| Crystal | Symmetry | Case | Functional | Remark | Result | measured |
|---|---|---|---|---|---|---|
| NbP | P-6m2, hexagonal | - | rSCAN | - | volume 15.9 Å³ per atom | - |
| Au7Cu | C2/m, monoclinic | +3% (100) biaxial strain, out-of-plane dimension fixed | DFT (PBEsol) | doubtful: the k-mesh, or the interpolation on it, may be too coarse | density of states within about 0.2 eV of the Fermi level 0.272 states/eV per atom | - |
| zinc-blende CdSe | - | - | DFT-LDA | - | calculated band gap 0.36 eV | band gap 1.7 eV (sphalerite, 300 K, direct) |
| ScGaN2 | P4/mmm, tetragonal | - | DFT-LDA | - | elastic constant C44 158.3 GPa | - |
| TaHfC2 | P-6m2, hexagonal | - | revTPSS | - | density of states within about 0.4 eV of the Fermi level 0.367 states/eV per atom | - |
| ZnTe | F-43m, cubic | - | r2SCAN meta-GGA | - | bulk modulus 50 GPa | bulk modulus 51 GPa |
| Ba2TiSnO6 | Fm-3m, cubic | - | DFT (PBE) | - | volume 13.8 Å³ per atom | - |
| MoN | P63/mmc, hexagonal | -1% isotropic strain within the (0001) plane | DFT (PBEsol) | - | density of states at the Fermi level 0.360 states/eV per atom; energy relative to the unstrained cell 5.133 meV/atom; mean in-plane stress, positive in tension -7.988 GPa | - |
| tetragonal BaTiO3 | - | +1% uniaxial strain parallel to [001] | WC | - | calculated smallest direct gap 2.350 eV | unstrained BaTiO3 (P4mm): smallest direct gap 3.05 eV (298 K, optical absorption) |
| SnSiC2 | P-4m2, tetragonal | with the lattice vectors of GeSiC2 | DFT-LDA | - | hole mass (harmonic mean over directions) 0.431 m_e | - |
| alpha-SeBr | - | - | rev-vdW-DF2 | - | mean electron effective mass 0.68 electron masses | - |
| Ba2YCu3O8 | P4/mmm, tetragonal | +0.75% isotropic strain within the (100) plane | DFT (PBEsol) | - | density of states within about 0.4 eV of the Fermi level 0.528 states/eV per atom; energy relative to the unstrained cell 0.707 meV/atom; mean in-plane stress, positive in tension 1.387 GPa | - |
| AgP2VSe6 | C2, monoclinic | - | rev-vdW-DF2 | - | spin polarisation near the Fermi level 99.93 %; largest spin moment on one atom 1.888 μB | - |
| ZrSiS | P4/nmm, tetragonal | +1% isotropic strain within the (001) plane | MACE-MPA-0 (machine-learned potential) | - | lowest optical phonon at the zone centre (negative if imaginary) 138.2 cm⁻¹ | - |
| Co4Al3Si | R3, rhombohedral | - | r2SCAN meta-GGA | - | density of states within about 0.2 eV of the Fermi level 0.672 states/eV per atom; spin polarisation near the Fermi level -38.91 %; largest spin moment on one atom 0.782 μB | - |
| Mn2InB2 | Cmmm, orthorhombic | [001]–[100] shear strain: +3.6% | PET-OMat-S (machine-learned potential) | - | energy relative to the unstrained cell 4.778 meV/atom; shear stress 4.009 GPa | - |
| sidorenkite (Na3MnCPO7) | - | -0.8% uniaxial strain parallel to [010] | MACE-MPA-0 (machine-learned potential) | - | energy relative to the unstrained cell 0.192 meV/atom; uniaxial stress, positive in tension -0.628 GPa | - |
| TaWO4 | Cmmm | - | DFT (PBEsol) | - | volume 11.4 Å³ per atom | - |
| Ti2NbVO8 | Cmm2, orthorhombic | 12 GPa | DFT (PBEsol) | - | density of states within about 0.4 eV of the Fermi level 0.388 states/eV per atom; spin polarisation near the Fermi level 70.86 %; largest spin moment on one atom 1.083 μB | - |
| Ga3AlAs2Bi2 | Cm, monoclinic | - | PBE+D4 | - | volume 27.3 Å³ per atom | - |
| HfTe2 | P-3m1 | - | DFT (PBEsol) | - | volume 28.6 Å³ per atom | - |
| Lu | P63/mmc | at 4 GPa | DFT (PBEsol) | doubtful | mean Fermi velocity 3.131 10⁵ m/s | - |
| ZnCd3O4 | P-43m, cubic | +1% isotropic strain within the (111) plane | PET-OMat-S (machine-learned potential) | - | energy relative to the unstrained cell 1.470 meV/atom; mean in-plane stress, positive in tension 1.513 GPa | - |
| CuAu2In3 | P3m1 | - | DFT (PBEsol) | - | volume 20.3 Å³ per atom | - |